According to PBE+U, franklinite (ZnFe2O4) has a formation energy per atom of -1.66 eV per atom. In experiments on ZnFe2O4 (Fd-3m), the formation enthalpy is -1188.1 kJ/mol (franklinite, 298.15 K). According to vdW-DF2, KLuW2O8 (C2/c) has an a of 11.003 Å, a b of 10.445 Å, a cell length c of 7.714 Å and an angle between the a and c axes of 131.35 degrees. In the lab, it shows a = 10.576, b = 10.214, c = 7.487 Å (single crystal, single-crystal X-ray diffraction, on the paper's own axes). According to revPBE+D3, NaYTe4O10 (P42/nbc) has an a of 8.946 Å and a cell length c of 13.532 Å. When it is measured, a = 8.934, c = 13.485 Å (298 K, diffraction). According to BEEF-vdW, monoclinic RbBa2P5O15 (Pc) has an a of 8.890 Å, a b of 7.466 Å, a cell length c of 14.184 Å and an angle between the a and c axes of 128.61 degrees. At the DFT-r2SCAN level, Th3P4-type La3S4 shows a net spin moment of 0.00 μB/atom. At the PBE0 level, wurtzite InN shows an isotropic modulus of rigidity of 61.9 GPa, a Young's modulus (isotropic average) of 163 GPa, an effective isotropic Poisson ratio of 0.313, a C11 of 236 GPa, a C12 of 112 GPa and a C13 of 93.0 GPa. When InN (P63mc) is measured, the C12 is 104 GPa (298 K). When InN (P63mc) is measured, the C11 is 225 GPa (film, grazing-incidence inelastic x-ray scattering) and the C13 is 108 GPa (film, grazing-incidence inelastic x-ray scattering). At the B3LYP level, K3B6O10Cl (R3m) (on the r2SCAN structure) shows a calculated direct gap Eg^dir of 7.22 eV. At the r2SCAN+D3 level, tetragonal KN3 (I4/mcm) (remark: of the electrons alone, at long wavelengths) shows a n of 1.59 and a linear birefringence of 0.226. As measured, it has a size of the birefringence of 0.14 (at 589 nm, approximate value).